| Compound | Symmetry | System | Functional | Result | experimental value |
|---|---|---|---|---|---|
| ZrPt5Si | P4/mmm | (111) surface | r2SCAN | work function Φ 4.94 eV | - |
| RhPt<sub>6</sub>Ge | Fm-3m | - | r2SCAN | E<sub>compound</sub> − E<sub>competing</sub> phases 66 meV atom⁻¹; electronic density of states at the Fermi level N(E<sub>F</sub>) 1.06 per eV per atom | - |
| BaB<sub>6</sub>O<sub>10</sub> | P2<sub>1</sub>3 | - | r2SCAN | formation energy from the elements -2.68 eV per atom | - |
| GdSc<sub>30</sub>NbTe<sub>16</sub>S<sub>32</sub> | P1 | - | r2SCAN+rVV10 | average volume per atom 24.9 Å^3/atom | - |
| Cu4S3 | P63/m | (0001) surface | r2SCAN | E<sub>surf</sub> 0.37 J m⁻² | - |
| GeS<sub>2</sub> | Pm | - | r2SCAN+rVV10 | formation energy from the elements -0.34 eV per atom | GeS2 (phase not stated): formation enthalpy = -125.4 kJ/mol (298 K) |
| Nb4O3N | Pm-3n | - | r2SCAN | density 7.18 g/cc; E<sub>compound</sub> − E<sub>competing</sub> phases 41 meV atom⁻¹; E<sub>coh</sub> per atom 6.85 eV per atom; electronic density of states at the Fermi level N(E<sub>F</sub>) 0.24 per eV per atom | - |
| CuTe | R-3m | - | r2SCAN+D4 | formation energy from the elements 0.01 eV per atom | CuTe (Pmmn): formation enthalpy = -23.19 kJ/mol (powder, 298 K, high-speed emf) |
| Sc2RuPt | Fm-3m | (331) surface | r2SCAN | E<sub>surf</sub> 2.04 J m⁻² | - |
| Li6MgTe4 | P63mc | (11-20) surface | r2SCAN | E<sub>surf</sub> 0.25 J m⁻² | - |
| CdMn<sub>12</sub>Al<sub>7</sub>Si<sub>11</sub>O<sub>44</sub>(AsO<sub>4</sub>) | P1 | neutral oxygen vacancy (V<sub>O</sub>), at the O-rich extreme | r2SCAN+U | formation enthalpy 1.94 eV | - |
| (100) CoSeS surface | P2<sub>1</sub>3 | slab: large | r2SCAN | E<sub>ads</sub> of OH (r2SCAN) 0.50 eV; E<sub>ads</sub> of OOH (r2SCAN) 3.76 eV; r²SCAN relative adsorption energy ΔΔE_ads(OH − OOH) -3.26 eV | - |
| LiMg2AlTe4 | Pmn21 | no spin | r2SCAN+rVV10 | formation energy from the elements -0.92 eV per atom | - |
| ordered Rb<sub>0.5</sub>K<sub>0.5</sub>AlTaO<sub>3</sub>F<sub>3</sub> | Cm | - | r2SCAN | formation energy from the elements -3.37 eV per atom | - |
| AgHfSbSe4 | P4122 | - | HSE06 | formation energy from the elements -0.80 eV per atom | - |
| TlLaSi<sub>2</sub>O<sub>6</sub> | C2/c | - | r2SCAN | average volume per atom 14.7 Å^3/atom | - |